Simulation summary

| formula | symmetry | system | experimental value | functional | remark | result |
|---|---|---|---|---|---|---|
| tetragonal C3Si2Ti | I-4m2 | -1% biaxial strain in the (001) plane | - | PET-OMat-S (machine-learned potential) | - | mean atomic volume 11.3 Å³ per atom |
| orthorhombic HfO8TaTi2 | Pmmm | - | - | DFT (PBEsol) | - | density of states N(E) averaged over approximately EF ± 0.4 eV 0.433 states/eV per atom; spin polarization near EF 24.91 %; maximum local spin moment 0.340 Bohr magnetons |
| rhombohedral AlBiO6Sc2 | R3 | - | - | SevenNet-0 (machine-learned potential) | - | lowest optical phonon frequency at Γ (imaginary shown as negative) 106.6 cm^-1 |
| wurtzite-derived magnesium germanium nitride | - | -2.25% biaxial strain in the (001) plane, other dimensions held | - | DFT (PBE) | - | average nearest-neighbour interatomic distance 1.902 angstrom; shortest center-to-vertex distance in the Ge coordination polyhedron 1.851 angstrom; distance from Ge to its farthest first-shell neighbor 1.870 angstrom |
| δ-tungsten mononitride | - | +1.5% uniaxial strain along [11-20], other dimensions held | - | DFT (PBE) | without LO-TO splitting | highest phonon wavenumber at q = 0 (without LO–TO splitting) 451 cm^-1 |
| orthorhombic Hf2O8SiZr | C222 | on the lattice of Hf2ZrTiO8 | - | r2SCAN meta-GGA | - | me* 0.96 m₀ |
| SnSSe | - | sheet, +2.4% uniaxial strain along a shortest lattice vector, other dimensions held | - | DFT (PBEsol) | doubtful | E_vac − E_CBM 5.56 eV |
| trigonal As2GaIn | P3m1 | +1.6% biaxial strain in the (0001) plane, other dimensions held | - | DFT (PBEsol) | without LO-TO splitting | highest phonon wavenumber at q = 0 (without LO–TO splitting) 240 cm^-1 |
| trigonal Ge2MgSnTe5 | P3m1 | -0.5% uniaxial strain along [0001] | - | rev-vdW-DF2 | - | mean atomic volume 28.4 Å³ per atom |
| PbSi2Ge3 | F222 | - | - | PET-MAD-S 1.6 (machine-learned potential) | - | mean atomic volume 24.6 Å³ per atom |
| orthorhombic BiHf2KO6 | Pmm2 | - | - | r2SCAN meta-GGA | doubtful | me* 1.22 m₀ |
| rhombohedral gadolinium orthogallate | R3c | - | - | DFT (PBEsol) | - | crystal density 8.117 g/cm^3; average nearest-neighbour interatomic distance 2.013 angstrom; unit-cell edge length a 5.447 angstrom; lattice parameter c 13.13 angstrom; avg. NN distance at the Gd site (6 neighbors) 2.379 angstrom |
| tetragonal Ge2O6TiZr | P4mm | - | - | DFT-LDA | doubtful: it includes the strain energy of another functional's geometry | formation energy from the elements -2.52 eV atom⁻¹ |
| Lu2Ge2O5 | P-3m1 | - | - | rev-vdW-DF2 | - | calculated lowest direct band-gap energy E_dir 0.893 eV |
| orthorhombic GeO8SnZr2 | Pmm2 | - | - | DFT (PBEsol) | - | hole effective mass mh* harmonically averaged over directions 1.257 m₀ |
| orthorhombic Mo2W3 | Fmmm | -2% biaxial strain in the (001) plane | - | DFT (PBE) | doubtful | energy difference ΔE with respect to the unstrained lattice 21.46 meV atom⁻¹ |
| trigonal Nb3Se4Te4V | P3m1 | - | - | DFT (PBE) | doubtful | density of states N(E) averaged over approximately EF ± 0.4 eV 0.698 states/eV per atom; spin polarization near EF -3.43 % |
| orthorhombic tin monoxide | Pmn21 | -2% biaxial strain in the (010) plane | - | r²SCAN+rVV10 | doubtful | hole effective mass mh* harmonically averaged over directions 0.851 m₀ |
| trigonal AlInN2 | P3m1 | +0.75% uniaxial strain along [0001] | Al0.5In0.5N (alloy, wurtzite, P63mc): optical gap = 2.56 eV (film, sputtered on sapphire, degenerate n-type 10^20-10^21 cm-3, Burstein-Moss shifted) | GW (G0W0 from PBE) | - | calculated lowest direct band-gap energy E_dir 1.625 eV |
| rhombohedral AlInN10Sc8 | R-3m | at 6 GPa | - | DFT (PBE) | - | mean atomic volume 11.1 Å³ per atom |
| face-centered cubic molybdenum | - | - | Mo (Im-3m): density = 10.22 g/cm³ (at STP) | DFT (PBE) | - | unit-cell edge length a 4.001 angstrom; crystal density 9.952 g/cm^3; average nearest-neighbour interatomic distance 2.829 angstrom |
| Ni2V3SbO8 | C2 | - | - | PBE+U | - | maximum local spin moment 1.890 Bohr magnetons |
| CaCu5-type Co5La | - | +2.4% biaxial strain in the (11-20) plane, other dimensions held | unstrained Co5La (P6/mmm): ordered moment = 1.76 μB (for Co, 293 K, time-of-flight neutron powder diffraction) | DFT (PBEsol) | - | density of states N(E) averaged over approximately EF ± 0.2 eV 1.600 states/eV per atom; spin polarization near EF -80.39 %; maximum local spin moment 1.498 Bohr magnetons; half-trace of the in-plane stress tensor (compression negative) 6.888 GPa |
| cubic AlPtW6 | Pm-3 | +1% biaxial strain in the (001) plane | - | PET-OMAD-S (machine-learned potential) | - | mean atomic volume 15.6 Å³ per atom |